DFT results

1. YOBr [P4/nmm, #129]: M05 computed band gap Eg 6.98 eV
2. Ba2Pt6Si [C2/m]: optB88-vdW computed band gap Eg 0.00 eV
3. CdLaPd2 [R-3m]: DFT-LDA computed band gap Eg 0.00 eV
4. CdGeAs2 [P-4m2], on the lattice of ZnGeAs2: hybrid DFT (HSE06) computed band gap Eg 0.00 eV [experiment: unstrained CdGeAs2 (I-42d): band gap = 0.57 eV]
5. NiAgPt5 [R3m, #160]: DFT (r2SCAN) computed band gap Eg 0.00 eV
6. Y2CoAgO6 [R-3, #148], on the lattice of Y2CoCuO6: GW (G0W0 from r²SCAN) (remark: doubtful) computed band gap Eg 0.65 eV
7. CaZnSiGeN4 [I-4, #82], +2% biaxial strain in the (001) plane, other dimensions held: DFT (PBEsol) computed band gap Eg 1.99 eV
8. MgCd3S2TeSe [Pm, #6], on the lattice of MgZn3S2TeSe: DFT (r2SCAN) computed band gap Eg 1.49 eV
9. CdHgZn2Te2Se2 [P1, #1]: DD-RSH-CAM computed band gap Eg 1.50 eV
10. KNaSrCaCl6 [R3, #146]: PBEsol+D3(BJ) computed band gap Eg 5.42 eV
11. C2H5NO2 [P1, #1], at 4 GPa: HSE06+D3(BJ) computed band gap Eg 6.83 eV
12. Nb5W2 [I4/mmm, #139]: MS1 computed band gap Eg 0.00 eV